DFT results

compound & space group & case & method & remark & result & experiment \\
\hline
LuPdGa2 & Cmcm & r2SCAN structure, axes a < c < b & HSE06 & - & average carrier speed at the Fermi level 7.92 ×10⁵ m/s & - \\
gaseous Al(NCO)2 & - & name: bis(isocyanato)aluminium & ωB97M-V without VV10//ωB97X-D3(BJ) & not checked against measurements & α$_{iso}$ (static, electronic) 11.4 Å³ & - \\
interstitial N in a stack of amorphous HfO$_2$ sandwiched between Ti$_3$AlC(001) electrodes & - & at interface 1, within the outer electrode plane, coverage 7.2×10¹³ cm⁻² & LAK & one site in one model; not checked against measurements & E$_{form}$ (E$_F$ = electrode Fermi level, μ referenced to molecular N$_2$) -2.73 eV & - \\
wurtzite ZnO with 25% Cd on the cation sublattice & - & (0001) film, in-plane biaxial strain +3%, a single quasi-random Zn$_{36}$Cd$_{12}$O$_{48}$ configuration & LDA & not checked against measurements; the gap is narrow, which makes responses unsure & kt² 19.7 % & - \\
the reaction Al(N(CH3)2)2F* → Al(N(CH3)2)F* + N(CH3)2* on Al-terminated RuAl(100) & - & - & optB88-vdW//rev-vdW-DF2 & this method puts whole depositions too far uphill & ΔE$_r$ (each adsorbed species calculated separately) 1.06 eV & - \\
volume diffusion of B in fcc Rh & - & - & r2SCAN & this method missed its lab check & migration barrier of the interstitial B 2.17 eV & - \\
gas-phase dissociative electron attachment e⁻ + ZrCl3(OEt) → ZrCl3⁻ + OEt & - & - & B2GP-PLYP-D3(BJ)//ωB97X-D3(BJ) & not checked against measurements; a ground state's spin is unsure; spin-contaminated; a structure keeps a stray imaginary mode & thermochemical threshold E$_{th}$(0 K) 3.84 eV & - \\
boron-doped AlN, hexagonal BN-like polymorph with planarity enforced, 4.17% cation-site doping & - & σ = 0, single SQS configuration, Al$_{46}$B$_2$N$_{48}$ & r2SCAN & not checked against measurements & ΔE vs. wurtzite (B4) 264.4 meV per formula unit & - \\
isolated neutral Na–Na atom pair & - & in the lowest electronic state located & scalar-relativistic r²SCAN & - & highest occupied molecular orbital (HOMO) energy at r = 0.1 Å -1.88 eV; highest occupied molecular orbital (HOMO) energy at r = 0.125 Å -2.02 eV; highest occupied molecular orbital (HOMO) energy at r = 0.15 Å -3.77 eV; highest occupied molecular orbital (HOMO) energy at r = 0.2 Å -9.71 eV; highest occupied molecular orbital (HOMO) energy at r = 0.25 Å -7.02 eV; highest occupied molecular orbital (HOMO) energy at r = 0.3 Å -6.27 eV & - \\
the gas-phase reaction SnMe3(vinyl) → SnMe3 + vinyl & - & - & PBE0-D3(BJ) & not checked against measurements & bond dissociation enthalpy at 298 K 312.4 kJ/mol; ΔrS(298 K, 1 bar) 169 J/(mol K) & - \\
Si & Fd-3m & interstitial Cr at the perfect screw dislocation, Burgers vector 1/2⟨110⟩, line along ⟨110⟩, core structure: glide set, reconstructed with a double period, one defect per 15.4 Å of line & r2SCAN & this method missed its lab check; the clean core has a lower form, which was corrected for & defect–dislocation interaction energy at defect charge q = +1, with attraction counted as positive 0.67 eV; defect–dislocation interaction energy at defect charge q = 0, with attraction counted as positive 1.00 eV & - \\
hexagonal wurtzite Al$_{0.67}$Sc$_{0.33}$N with 2.08% anion-site As doping & - & σ = 0, single SQS configuration, Al$_{32}$Sc$_{16}$N$_{47}$As & LDA & - & c-axis longitudinal acoustic velocity with piezoelectric stiffening 8.53 km/s & - \\
isolated system of one neutral aluminum atom and one neutral gold atom & - & lowest state identified, atoms colliding head-on, vs. initial relative kinetic energy & scalar-relativistic LDA & not checked against measurements & r$_{min}$ at 1 eV 1.695 Å; r$_{min}$ at 3 eV 1.632 Å; r$_{min}$ at 10 eV 1.488 Å; r$_{min}$ at 30 eV 1.291 Å; r$_{min}$ at 100 eV 1.040 Å; r$_{min}$ at 300 eV 0.802 Å & - \\
polar orthorhombic (Pca21) HfO2 with Ce on 6.25% of the cation sites & - & (001) film at 0% biaxial strain, one quasi-random Hf30Ce2O64 cell, uniform polarization reversal with oxygen crossing the cation planes, through Pbcm & HSE06 on r²SCAN+rVV10 geometries & - & computed band gap E$_g$ (at the transition state) 3.95 eV & - \\
ligand redistribution MoO$_2$I$_2$(g) + Al(CH$_3$)$_3$(g) → MoO$_2$(CH$_3$)I(g) + Al(CH$_3$)$_2$I(g) & - & - & ωB97M-V//ωB97X-D3(BJ) & - & Eckart tunneling coefficient of the highest-lying transition state at 100 °C 1; Eckart tunneling coefficient of the highest-lying transition state at 200 °C 1; Eckart tunneling coefficient of the highest-lying transition state at 300 °C 1; Eckart tunneling coefficient of the highest-lying transition state at 400 °C 1 & - \\
NbRuB & Pmma & axes b < c < a & r2SCAN & - & a-axis lattice constant 10.909 Å; unit-cell parameter b 3.148 Å; c-axis length 6.371 Å & a = 10.87, b = 3.173, c = 6.35 Å (X-ray diffraction, on the paper's own axes) \\